Computed values

* W₂TiMoSe₈ in Pmm2, Te-for-Se substitution (next to 1 Ti and 2 W), substituted fraction x = 1/16: r2SCAN+rVV10 lattice constant a 3.347 Å, lattice constant b 13.10 Å, lattice constant c 5.842 Å, mean distance from the doped site to its 3 nearest neighbours 2.742 Å, change in volume per atom 1.827 %
* PtBiSe in P2₁3: DFT-r2SCAN lattice constant a 6.505 Å, density 11.65 g/cm³, mean distance to the nearest neighbour 2.683 Å, shortest distance between two atoms 2.648 Å; vs measured: a = 6.42 Å
* VPd₆Au₂ in C2/m: DFT-PBEsol lattice constant a 8.710 Å, lattice constant b 3.922 Å, lattice constant c 8.233 Å, density 13.47 g/cm³, mean distance to the nearest neighbour 2.697 Å, β of the conventional cell 108.3 °
* ordered Sr₀.₅Ca₀.₅NbO₃ in I-42m, Bi-for-Ca substitution, substituted fraction x = 1/4: DFT-r2SCAN lattice constant a 5.620 Å, lattice constant c 8.090 Å, mean distance from the doped site to its 8 nearest neighbours 2.905 Å, change in volume per atom 0.395 %
* MgRh₂Zn₂ in P4/mbm: DFT-r2SCAN lattice constant a 6.896 Å, lattice constant c 3.058 Å, density 8.243 g/cm³, mean distance to the nearest neighbour 2.544 Å, shortest distance between two atoms 2.503 Å
* Ti₃SnC in C2/m: DFT-r2SCAN lattice constant a 8.388 Å, lattice constant b 8.387 Å, lattice constant c 4.306 Å
* Y₂Sc₄Sn₃O₂ in I4/mmm, As-for-Sn substitution (8-fold site), substituted fraction x = 1/9: DFT-r2SCAN lattice constant a 4.368 Å, lattice constant c 23.95 Å, mean distance from the doped site to its 8 nearest neighbours 2.868 Å, change in volume per atom -1.667 %
* V6MoAl in Pm-3, In substituting for Al, 1 in 4: DFT-r2SCAN lattice constant a 4.816 Å, mean distance from the doped site to its 12 nearest neighbours 2.758 Å, change in volume per atom 1.225 %